First-principles data

ceria (CeO2) (space group Fm-3m) was studied in rVV10, where its lattice constant a equals 5.504 Å. In experiments on it, a = 5.41 Å (fluorite, X-ray diffraction). NaCrSi2O6 (space group C2/c) was studied in rev-vdW-DF2, where its lattice constant a equals 9.639 Å, its lattice constant b equals 8.717 Å, its lattice constant c equals 5.287 Å and its cell angle β equals 107.35 degrees. Experimentally, it has a = 9.579, b = 8.722, c = 5.267 Å (single crystal, 297 K, single-crystal X-ray diffraction, on the paper's own axes). tetragonal PdSe (palladium(II) selenide) (space group No. 135) was studied in PBE0, where its lattice constant a equals 11.630 Å and its lattice constant c equals 7.069 Å. Measurements on PdSe (P42/mbc) find a = 11.565, c = 6.998 Å. Within rVV10, B2 ScRu is found to have a lattice constant a of 3.228 Å. Experimentally, it has a = 3.203 Å (CsCl type). orthorhombic CsErZnTe3 (space group No. 63) was studied in rVV10, where its lattice constant a equals 4.429 Å, its lattice constant b equals 16.709 Å and its lattice constant c equals 11.703 Å. When it is measured, a = 4.36, b = 16.706, c = 11.534 Å (153 K, diffraction, on the paper's own axes). Within DFT-PBE, A15 Cr3Ga is found to have a lattice constant a of 4.592 Å. When it is measured, a = 4.645 Å (Cr3Si type). trigonal lithium hexafluorozirconate was studied in BLYP, where its lattice constant a equals 5.085 Å and its lattice constant c equals 4.730 Å. Measurements on Li2ZrF6 (P-31m) find a = 4.973, c = 4.658 Å (hexagonal). monoclinic K3Ta2AsSe11 (space group No. 9) was studied in RPBE (remark: it relaxed far from the starting structure), where its lattice constant a equals 15.713 Å, its lattice constant b equals 14.144 Å, its lattice constant c equals 10.499 Å and its cell angle β equals 97.94 degrees.